Within SCAN, zinc blende GaAs is found to have a longitudinal sound speed cl of 5.05 km/s, a S-wave velocity VS of 2.98 km/s and a ΘD of 345 K. Experimentally, it has a longitudinal speed of sound of 5.09 km/s (298 K), a transverse speed of sound of 3.35 km/s (single crystal, 300 K, piezoelectrically active shear mode) and a Debye temperature of 344 K (0 K).
skutterudite IrSb3 was studied in LAK, where its volume equals 26.6 Å3/atom. When it is measured, the volume is 24.73 Å³/atom (diffraction).
chalcopyrite GaCuS2 (r²SCAN-relaxed geometry) was studied in r2SCAN with independent particles and HSE06's gap, at long wavelengths, where its optical index n equals 2.58 and its n_max − n_min equals 0.0160. In the lab, it shows a refractive index of 2.67 (chalcopyrite) and a size of the birefringence of 0.0057 (ne < no).
buetschliite (K2CaC2O6) was studied in revPBE, where its compression modulus equals 27 GPa. In the lab, it shows a bulk modulus of 48.8 GPa (single crystal, 298 K, single-crystal synchrotron XRD in helium to 6 GPa).
Within LDA, PrLuSe3 in Cmcm is found to have a volume of 24.7 Å3/atom. When PrLuSe3 (Cmcm) is measured, the volume is 25.67 Å³/atom (193 K, diffraction).
Within revPBE, γ-CuCl is found to have a length of lattice vector a of 5.508 Å. When it is measured, a = 5.406 Å (γ, cubic, 298 K).
Ta2K3AsS11 in Cc was studied in SCAN, where its volume equals 25.1 Å3/atom. In the lab, it shows a volume of 24.22 Å³/atom (100 K, diffraction).
Within B3LYP, Rb2In2Te6O16 in P-1 is found to have a length of lattice vector a of 5.882 Å, a b of 7.837 Å, a unit-cell parameter c of 11.383 Å, an α of 79.80 °, a lattice parameter β of 89.66 ° and a γ of 72.61 °.
Within PBE, cubic ZrBaO3 is found to have an effective isotropic shear modulus μ of 91.9 GPa, a polycrystalline elastic modulus E of 229 GPa, an isotropic Poisson ratio ν of 0.245, an elastic stiffness c11 of 291 GPa, an elastic stiffness c12 of 79.1 GPa and an elastic stiffness c13 of 79.1 GPa. Experimentally, it has a shear modulus of 103 GPa (cubic perovskite), a Young's modulus of 243 GPa and a Poisson's ratio of 0.31.
Within r2SCANh, Ru4CeP12 in Im-3 is found to have a Ce spin magnetic moment ms of 0.87 μ_B.
Within r2SCAN+D3, Sn2Co3S2 in R-3m is found to have an E_f of -0.33 eV/atom.
post-perovskite PtCaO3 was studied in HSEsol, where its volume equals 11.0 Å3/atom. In experiments on it, the volume is 11.40 Å³/atom (diffraction).
Ta2Rb3AsS11 in Cc was studied in r2SCAN, where its length of lattice vector a equals 14.625 Å, its b equals 13.113 Å, its unit-cell parameter c equals 9.742 Å and its lattice parameter β equals 98.78 °.
orthorhombic CrB was studied in rVV10, where its net magnetic moment μ equals 0.00 Bohr magnetons per atom.
strontianite (SrCO3) in Pnma was studied in PBE, where its calculated direct band gap equals 4.50 eV.
GdRh2 in Fd-3m was studied in RPBE, where its length of lattice vector a equals 7.634 Å. Experiment gives it a = 7.47 Å (MgCu2 type, Rh-rich sample).
Within AM05, Reuss's bound, as under hydrostatic pressure, hcp Cd is found to have a compression modulus of 47 GPa. Experiment gives it a bulk modulus of 46.7 GPa (298 K, isothermal).
Within PBE, ErCl3 in C2/m is found to have an E_f of -2.33 eV/atom. When ErCl3 (C2/m) is measured, the formation enthalpy is -229.07 kcal/mol (298 K, solution calorimetry).
rock salt CaTe in Fm-3m was studied in r2SCAN0, where its E_f equals -2.04 eV/atom. In the lab, it shows a formation enthalpy of -65 kcal/mol, or -1.41 eV/atom (NaCl type, 298 K).
Within PET-OMATPES (a learned potential that was trained on r2SCAN), at its own relaxed structure and not DFT's, orthorhombic BaBr2 is found to have a volume of 34.5 Å3/atom. In experiments on it, the volume is 33.90 Å³/atom (diffraction).
Within rVV10, inverse spinel Fe2MgO4 in Imma is found to have a net magnetic moment μ of 0.02 Bohr magnetons per atom. Measurements on Fe2MgO4 (spinel, Fd-3m) find a saturation moment per atom of 0.157 μB (0 K).
defect chalcopyrite In2CdTe4 was studied in BEEF-vdW, where its volume equals 38.0 Å3/atom. Measurements on it find a volume of 34.10 Å³/atom (diffraction).
3R-CrCuO2 was studied in HSE06, where its volume equals 10.9 Å3/atom. In the lab, CrCuO2 (R-3m) shows a volume of 10.91 Å³/atom (diffraction).
Within r2SCAN+D4, Tl2SnS3 in C2/m is found to have an E_f of -0.52 eV/atom.